Simulation summary

hybrid DFT (HSE06) gives Zn₃SnSi₂O₈ in C2/m, #12 a theoretical min. direct gap of 3.455 eV and a median energy of optical transitions of 10.05 eV.

HISS gives GeSe₂ in I4̄2d, #122 (-0.5% biaxial strain in the (110) plane) a theoretical min. direct gap of 3.212 eV. When unstrained GeSe2 (P21/c) is measured, the band gap is 2.5 eV (crystalline).

HSE06+D3(BJ) predicts that TiSTe in P3m1 (+3.6% biaxial strain in the (0001) plane) has a theoretical min. direct gap of 0.390 eV.

M05-2X predicts that Ba₂ZrSnS₆ in Pmn2₁, #31 has a theoretical min. direct gap of 4.695 eV.

DFT-PBEsol predicts that CsAs₄N₃O₆ in P6/mmm, #191 (+5.4% shear strain between [1-100] and [11-20]) has a theoretical min. direct gap of 3.170 eV.

hybrid DFT (HSE06) predicts that In2Ga3P4As in Cm (+1% uniaxial strain along [100]) has a theoretical min. direct gap of 1.616 eV, a strain energy per atom of 0.840 meV/atom and a σ (uniaxial, tension positive) of 1.351 GPa.

mBJ gives SiC2N4 in Pn-3m (+1% biaxial strain in the (001) plane) a theoretical min. direct gap of 5.872 eV.

B3PW91 gives GaS in R-3m (+2.4% uniaxial strain along [11-20], other dimensions held) a theoretical min. direct gap of 2.672 eV. In experiments on GaS (3-layer polytype, R-3m), the band gap is 2.55 eV (film, room-temperature photoluminescence).